BaCu2SnS4 (P3121): calculated and measured properties

Band gap
- calculated, r2SCANh: 1.54 eV
- calculated, an optimally tuned hybrid with spin-orbit coupling: 1.81 eV
- calculated, DFT (r2SCAN): 0.76 eV
- calculated, hybrid DFT (HSE06): 1.63 eV
- calculated, r2SCAN0: 2.75 eV
- calculated, r2SCAN+rVV10: 0.77 eV
- calculated, DD-RSH-CAM with spin-orbit coupling: 2.23 eV
- calculated, DD-r2SCANH with spin-orbit coupling: 1.60 eV
- measured: 1.96 eV (powder, 295 K, diffuse reflectance)
- measured: 1.88 eV (UV-vis diffuse reflectance)